crystal; symmetry; case; functional; remark; theoretical bandgap [eV]; experiment
CsMoH3; Pm-3m; -; DFT-PBE; -; 0.00; -
Sc2InGaO6; R3; -; DFT (LDA); -; 3.28; -
PbSrSn2O6; Pmm2; -; HSE06@PBE; -; 2.56; -
Ge2NbAsTe5; P3m1; -; optB88-vdW; -; 0.00; -
SrTiO3; P4mm; -; PBE0; -; 4.04; SrTiO3 (perovskite): band gap 3.2 eV (approximate value)
BiNbS2Se2; -; 2D sheet; GLLB-SC; -; 0.54; -
In5Bi3; R3m; -; DFT-PBE; -; 0.00; In5Bi3 (tetragonal, I4/mcm): band gap 0 eV (a metal, no gap)
TiSiN2O; Cc; -; revPBE; -; 2.64; -
GaBiTe4; P2/m; -; PBE+D3(BJ); -; 0.00; -
Cs2Zn3N2Se; P6/mmm; P = 4.5 GPa; DFT-PBE; -; 0.75; -
SnGe; Fmmm; +3.6% shear deformation between [100] and [010]; DFT-r2SCAN; -; 0.00; -
TaNbC; P3m1; ordered P3m1 structure with 10% unlike-atom pairs; DFT-PBE; -; 0.00; -
TiTa2NbN4; R3m; P = 8 GPa; DFT (LDA); -; 0.00; -
BaSrPt2O6; P-6m2; -; DFT-r2SCAN; -; 2.03; -
AgGaSSe; C2; I212121 ordering; DFT-PBE; -; 0.55; AgGaSSe (alloy, I-42d): band gap 2.33 eV (nanostructure, UV-vis absorption edge extrapolation)
cubic LaAlO3; Pm-3m; -4.5% uniaxial strain along [111]; DFT-HSE06; -; 4.74; unstrained LaAlO3 (perovskite, R-3c): band gap 5.6 eV
Y2Ga2AlInN6; P1; -; DFT-PBE; -; 2.10; -
InAl2PAs2; Imm2; -; PBE+D4; -; 1.29; -
Ga7PAs6; R3m; (0001) biaxial strain, ε_∥ = -3.6%, ε_⊥ = 0; DFT-PBE; -; 0.67; -
MgLa2P2Te; P-6m2; -; HSE06@PBE; -; 1.92; -
LuScSi2O7; C2/c; ordered C2 structure with 33% unlike-atom pairs; mBJ; doubtful: a label or description may not fit the structure that was computed; 5.46; -
CdHgSSe; P3m1; (0001) biaxial strain, ε = +2%; PBE0; -; 1.24; -
Bi3V3N8; Pm; +2.4% uniaxial strain along [100], other dimensions held; vdW-DF-C09; -; 0.72; -
In2GaAlSb4; R3m; (0001) biaxial strain, ε = +3%; DFT (LDA); -; 0.00; -